First-principles data

Compound  Space group  Method  Electron-phonon resistivity at 300 K [micro-ohm cm]  experiment
ordered Zr0.5Ti0.5N  R-3m, no. 166  PBEsol  15.5  -
B4 C3 Ti5  R-3m, no. 166  r2SCAN  11.2  -
Mo1 Nb4 Sn2 Ti1  P-4m2, no. 115  r2SCAN  198.8  -
kotulskite (palladium monotelluride)  -  r2SCAN  29.3  resistivity = 61.7 μΩ cm (NiAs-type hexagonal, single crystal, 300 K, four-probe resistivity)
Ge3 Te4  R-3m, no. 166  r2SCAN  68.5  -
Ni3CuZn4  I4/mmm  r2SCAN  5.1  -
Mg6Pd3Sn  P4/mmm  PBEsol  9.7  -
B2 C1 Nd1  Pbam, no. 55  r2SCAN  36.9  -
Ag1 Dy1 Rh1 Sc1  F-43m, no. 216  r2SCAN  16.1  -
C2 Hf1 Tl2 Zr3  P3m1, no. 156  r2SCAN  14.1  -
fluorite-type PtSn2  -  r2SCAN  11.7  -
Au2 Ca1  Imma, no. 74  r2SCAN  12.9  -